Computed values

DFT (r2SCAN) gives Hf11Ge5O32 in #81 a total magnetic moment per atom of 0.0 μB per atom. DFT (r2SCAN) predicts that Ca5MgPb3 in P63/mcm has a density of 5.24 g cm⁻³, a formation energy with respect to competing phases of 78 meV per atom, an atomization energy per atom of 2.88 eV/atom and an electronic DOS g(E_F) of 0.25 per eV per atom. DFT (r2SCAN) predicts that Cs3NiS3 in #12 has a total magnetic moment per atom of 0.0 μB per atom. DFT (r2SCAN) predicts that NbTcB in #51 has a density of 9.00 g cm⁻³, a formation energy with respect to competing phases of -4 meV per atom, an atomization energy per atom of 6.93 eV/atom and an electronic DOS g(E_F) of 0.39 per eV per atom. DFT-PBEsol gives CoRhZn2 in #225 a total magnetic moment per atom of 0.0 μB per atom. DFT (r2SCAN) gives CePtGe in #62 a formation energy from the elements of -1.2 eV/atom. hybrid DFT (HSE06) predicts that Rb2PdBr4 in #123 has a computed electronic band gap of 2.7 eV. r²SCAN+rVV10 gives In2SiCl6 in Fm-3m a total magnetic moment per atom of 0.0 μB per atom. r²SCAN+rVV10 gives Nb4N5 in #87 a density of 7.28 g cm⁻³, a formation energy with respect to competing phases of 29 meV per atom, an atomization energy per atom of 6.97 eV/atom and an electronic DOS g(E_F) of 0.19 per eV per atom. r²SCAN+U gives Sr2FeOsO6 in P4/mmm a computed direct gap E_g^dir of 0.56 eV. DFT (r2SCAN) predicts that ZrTi2Be2B2 in Cmmm has a modulus of elasticity in shear of 125 GPa and a modulus of elasticity in tension of 296 GPa. DFT (r2SCAN) gives BaH2 in #194 a total magnetic moment per atom of 0.0 μB per atom. r²SCAN+rVV10 predicts that matlockite-type SrBrF in #129 has a formation energy from the elements of -3.4 eV/atom. hybrid DFT (HSE06) predicts that NaAlSiC2 in #156 has a formation energy from the elements of 0.0 eV/atom. DD-r²SCANH gives Ca2Al2(B2O5)(BO3)2 in #2 a computed electronic band gap of 9.1 eV. r²SCAN+rVV10 predicts that RbInTe2 in #119 has a density of 5.06 g cm⁻³, a formation energy with respect to competing phases of 54 meV per atom and an atomization energy per atom of 2.96 eV/atom. r²SCAN+U predicts that MoO(PO4) in #9 has a relative volume change on filling with lithium of 8.7 %, an average Li intercalation voltage of 3.28 V, a mean binding energy of lithium atoms occupying interstitial voids of 3.28 eV/atom, a number of Li atoms inserted per formula unit of 1 and a ΔE vs. competing phases (Li-filled host) of 12 meV per atom. r²SCAN+U predicts that PbNi2F6 in #225 has a total magnetic moment per atom of 0.0 μB per atom. DFT (r2SCAN) gives Zr3RhO in #63 a total magnetic moment per atom of 0.0 μB per atom. DFT-PBE gives BeB2O4 in #4 a total magnetic moment per atom of 0.0 μB per atom. DFT-PBE predicts that BaBiF5 in #15 has a total magnetic moment per atom of 0.0 μB per atom. r²SCAN+U predicts that MnWO4 in #9 has an average volume per atom of 12 Å^3/atom. When MnWO4 (P2/c) is measured, the volume is 11.50 Å³/atom (diffraction). DFT (r2SCAN) gives Hf9B2C8 in #166 a total magnetic moment per atom of 0.0 μB per atom. DFT (r2SCAN) gives ThNi2Al3 in #191 an average volume per atom of 16 Å^3/atom. DFT-PBE predicts that H3B7O9 in #146 has an average volume per atom of 28 Å^3/atom. DFT (r2SCAN) predicts that Y2MnCo3 in #12 has a largest atomic magnetic moment of 3.35 Bohr magnetons, a spontaneous magnetization of 0.76 T, an abs(P(E_F)) of 36 % and a ferromagnetic stabilization energy relative to the lowest competing magnetic order of 78 meV per magnetic atom. DFT (r2SCAN) gives KMnSb in #129 a formation energy from the elements of -0.6 eV/atom. DFT-PBE gives Cs2Ba3I8 in R-3m a total magnetic moment per atom of 0.0 μB per atom. the learned potential PET-OMATPES, at its own relaxed structure and not DFT's predicts that Be4V2O9 in #81 has a volume V after geometry optimisation with a machine-learned force field of 10.80 Å^3/atom, a formation energy from a machine learning potential at its own optimized geometries of -2.592 eV/atom and an energy relative to competing phases from a machine-learning potential at its own optimized geometries of 119 meV per atom. r²SCAN+U gives CdV2O4 in #88 a density of 5.59 g cm⁻³ and a formation energy with respect to competing phases of -25 meV per atom. In the lab, CdV2O4 (Fd-3m) shows a density of 5500 kg/m³. HSEsol predicts that Be7Se4S3 in #5 has a computed electronic band gap of 3.5 eV. DFT (r2SCAN) gives Mn3Ni4As3 in I-4m2 an average volume per atom of 14 Å^3/atom.